First-principles data

At the HSEsol level, thenardite-type cadmium orthosilicate shows a C33 of 307 GPa, a C44 of 25.3 GPa and a C66 of 43.9 GPa. According to BEEF-vdW, triclinic copper tungstate has a C33 of 141 GPa, a C44 of 62.6 GPa and a C66 of 57.6 GPa. At the PBE+U level, scheelite calcium tungstate shows a C33 of 114 GPa, a C44 of 26.8 GPa and a C66 of 33.8 GPa. Experimentally, CaWO4 (I41/a) has a C33 of 127 GPa (tetragonal, single crystal, 298 K), a C44 of 33.5 GPa (tetragonal, single crystal, 298 K) and a C66 of 40.3 GPa (1.5 K, ultrasound velocities). At the optB88-vdW level, rock-salt sodium iodide shows a C33 of 37.5 GPa, a C44 of 7.7 GPa and a C66 of 7.7 GPa. In experiments on NaI (Fm-3m), the C44 is 7.3 GPa (NaCl type, single crystal, 298 K).